Calculated properties

With r2SCAN, we obtain for ordered Cd0.5Hg0.25Zn0.25S [R3m, #160] (remark: without LO-TO splitting) a maximum zone-center phonon frequency (no LO-TO splitting) of 323 cm⁻¹.

With r2SCAN, we obtain for CoAl5 [Pmmm, #47] (remark: without LO-TO splitting) a maximum zone-center phonon frequency (no LO-TO splitting) of 431 cm⁻¹.

With PET-OMat-S (machine-learned potential), we obtain for HfNi4Au [F-43m, #216] (remark: without LO-TO splitting) a maximum zone-center phonon frequency (no LO-TO splitting) of 368 cm⁻¹.

With r2SCAN+D3(BJ), we obtain for Sr2SeI2 [P-3m1, #164] (remark: without LO-TO splitting) a maximum zone-center phonon frequency (no LO-TO splitting) of 167 cm⁻¹.

Calculations on NaBaAgPbSe4 [I-4, #82] with r2SCAN (remark: without LO-TO splitting) yield a maximum zone-center phonon frequency (no LO-TO splitting) of 201 cm⁻¹.

With Stillinger-Weber (force field), we obtain for wurtzite CdTe [P63mc] (at 2 GPa) (remark: without LO-TO splitting) a maximum zone-center phonon frequency (no LO-TO splitting) of 179 cm⁻¹. Experimentally, CdTe (F-43m) at ambient pressure has a highest zone-centre phonon of 141 cm⁻¹ (Raman scattering).

Calculations on LiIBr2 [R-3m] with PBEsol (remark: without LO-TO splitting) yield a maximum zone-center phonon frequency (no LO-TO splitting) of 228 cm⁻¹.

Calculations on BeCd2S3 [P-3m1, #164] with PBEsol (remark: without LO-TO splitting) yield a maximum zone-center phonon frequency (no LO-TO splitting) of 393 cm⁻¹.